First-principles data

When Mn (bcc) is measured, the work function is 4.1 eV. According to GGA-PBEsol, the (110) face of cubic Mn in Fm-3m, cubic (16.1 Å thin film) (remark: doubtful) has a work function of 4.40 eV.
In the lab, MoTe2 (P63/mmc) shows an ionisation energy of 4.9 eV ((0001) face, photoemission). At the rSCAN level, a sheet of 2H-MoTe$_2$ in P6$_3$/mmc, hexagonal (2L) shows an ionization potential of 5.03 eV.
According to GGA-PBEsol, the (001) face of scheelite HfGeO$_4$ (5.2 Å thin film) has an electron affinity χ of 4.02 eV.
According to GGA-PBEsol, the (010) face of FeB-type TiSi (7.2 Å thin film) has a work function of 4.01 eV.
In experiments on Cu3BiS3 (P212121), the formation enthalpy is -209.9 kJ/mol (powder, 298 K, EMF with solid electrolyte). At the GGA-PBE level, wittichenite Cu$_3$BiS$_3$ shows an enthalpy of formation of -0.22 eV/atom.
At the DFT-LDA level, a neutral F interstitial in MoSeTe in P-6m2 (24-atom cell, from the pure elements) (remark: doubtful: it includes the strain energy of another functional's geometry) shows a ΔE$_f$ of -0.92 eV.
At the GGA-PBE level, the (100) face of monoclinic CoNiSi$_4$ in C2/m, monoclinic (12.3 Å thin film) (remark: doubtful: it includes the strain energy of another functional's geometry) shows a surface energy per unit area of 1.30 J m⁻².
At the GGA-PBEsol level, a (110) film of NaI (thickness of about 11 Å, with substitution of the outermost Na by Ag) shows an average nearest-neighbor distance of 2.979 Å, a thickness between the outermost atoms of 8.941 Å and a nearest-neighbour separation between a substitutional atom and the host film of 2.787 Å.
At the HSE06@PBE level, the (001) surface of GeSiO4 in P2/c (9.3 Å film) shows a theoretical bandgap energy of 5.35 eV.
According to GGA-PBE, monoclinic Hf$_2$ZrGeSi$_2$N$_8$ in C2, monoclinic has a cell volume per atom of 12.2 Å³/atom.
According to MACE-MPA-0 (machine-learned potential), the (110) face of double perovskite Ba$_2$YNbO$_6$ (6.0 Å thin film) has a surface energy per unit area of 1.17 J m⁻².
At the GGA-PBEsol level, the (100) face of tetragonal GeSc$_2$Te$_4$ in I-4m2, tetragonal (8.7 Å thin film) shows an electron affinity χ of 4.21 eV.